First-principles data

Task: estimate the DFT-HSE06 result for indium aluminum antimonide (InAlSb2) (P-4m2) (+2% biaxial strain in the (001) plane).
Answer: computed VBM–CBM gap 1.03 eV

Task: estimate the DFT-HSE06 result for O6P2Ra (P-31m) (on the lattice of RaAs2O6).
Answer: computed VBM–CBM gap 5.19 eV

Q: What does PBE0 give for strontium hafnium sulfide (Sr2HfS4) (I4/mmm) (on the lattice of Ba2HfS4)?
A: The computed VBM–CBM gap is 2.31 eV.

Q: What does TPSSh give for BInN2 (P-4m2)?
A: The computed VBM–CBM gap is 1.47 eV.

Q: What does DFT-HSE06 give for GdYMn2Fe2Si4 (C222)?
A: The computed VBM–CBM gap is 0.00 eV.

Task: estimate the DFT-PBEsol result for cadmium lead arsenide (CdPbAs2) (P-4m2) (on the lattice of CdSnAs2).
Answer: computed VBM–CBM gap 0.00 eV

Task: estimate the AM05 result for intermetallic LaAg3In2 (Cmmm).
Answer: computed VBM–CBM gap 0.00 eV

Task: estimate the PBE0 result for scheelite-type yttrium orthovanadate (+2% uniaxial strain along [001]).
Answer: computed VBM–CBM gap 5.17 eV
As measured, YVO4 (I41/amd) has an optical gap of 3.78 eV (at an unstated temperature, by optical absorption, on a single crystal).